Computed values

ScGe2SbSe5 (P3m1, no. 156), 2D slab, 2L by HSE06 (remark: doubtful: the step to a band edge, which was taken from another method's bands, may not hold here) -> calculated band gap 0.00 eV
Al2PAs (P3m1, no. 156), point defect Te_As, 1 out of 9 by PBE+D3(BJ) -> calculated widest gap near the Fermi level 1.690 eV, calculated gap between filled and empty levels 0.000 eV
Co6WTa (P-6m2, no. 187), point defect Pt_Co (site 1 of 2), x_Pt = 16.7% by vdW-DF2 -> density of states within about 0.4 eV of the Fermi level 0.750 states/eV per atom, spin polarisation near the Fermi level -12.89 %, net spin moment of the cell 1.845 μB, largest spin moment on one atom 0.509 μB
Ca2PbO4 (Pbam) by PBE -> volume 14.3 Å³ per atom [experiment: volume 13.73 Å³/atom (diffraction)]